DFT (r2SCAN) predicts that Hf3Nb5N8 (Amm2) has a volume of 11 Å³ per atom.
PET-OMat-S+D3(BJ) (machine-learned potential) gives In2Al3P4As (R3m) a volume of 23 Å³ per atom.
DFT (PBEsol) gives ilmenite-type lithium niobate (R-3) a volume of 11 Å³ per atom. In the lab, LiNbO3 (R-3) shows a volume of 11.26 Å³/atom (diffraction).
MEAM (force field) gives L10 NiPt (P4/mmm) a volume of 13 Å³ per atom.
DFT (r2SCAN) predicts that V2Fe2BiAs (P-4m2) has a volume of 15 Å³ per atom.
PET-OMat-S (machine-learned potential) predicts that MnNiSeTe (P3m1) has a volume of 19 Å³ per atom.
DFT (r2SCAN) gives Zr2GeSiO8 (I-4) a volume of 10 Å³ per atom.
PET-MAD-S 1.6 (machine-learned potential) predicts that SnPbF4 (P4/mmm) has a volume of 17 Å³ per atom.
DFT (LDA) predicts that xenotime-type scandium arsenate has a volume of 11 Å³ per atom.
PET-OMat-S (machine-learned potential) gives Ti3CoPd2Ge3 (Amm2) a volume of 15 Å³ per atom.
DFT (PBE) gives ZrTiSi2 (Pmc21) a volume of 16 Å³ per atom.
PET-MAD-S 1.6 (machine-learned potential) gives cubic cesium cadmium chloride (Pm-3m) a volume of 29 Å³ per atom. Experimentally, it has a volume of 28.12 Å³/atom (diffraction).
PBEsol+SOC gives trigonal Te (P3221) a volume of 32 Å³ per atom. When Te (P3221) is measured, the volume is 34.00 Å³/atom (diffraction).
DFT (PBEsol) predicts that HfTi2Nb3C3N3 (Cm) has a volume of 11 Å³ per atom.
DFT (PBEsol) predicts that SnGe2SiO8 (P2) has a volume of 10 Å³ per atom.
DFT (r2SCAN) predicts that Y2Re4SiGeC2 (Amm2) has a volume of 16 Å³ per atom.
DFT (PBEsol) gives Ru3Ni (Pmmm) a volume of 13 Å³ per atom.
DFT (r2SCAN) predicts that TiSi (titanium monosilicide) (Cmmm) has a volume of 14 Å³ per atom.
DFT (PBE) gives TiNbC (P3m1) a volume of 14 Å³ per atom.
rev-vdW-DF2 predicts that Ge4S2SeTe (Pm) has a volume of 23 Å³ per atom.
r2SCAN+D3(BJ)-ATM gives InAlSbAs (P3m1) a volume of 29 Å³ per atom.
PET-OMAD-S (machine-learned potential) gives MgCd2Te3 (Imm2) a volume of 34 Å³ per atom.
DFT (r2SCAN) predicts that Rb2O6IBr (R3m) has a volume of 18 Å³ per atom.
DFT (PBEsol) gives NiCu (C2/m) a volume of 11 Å³ per atom.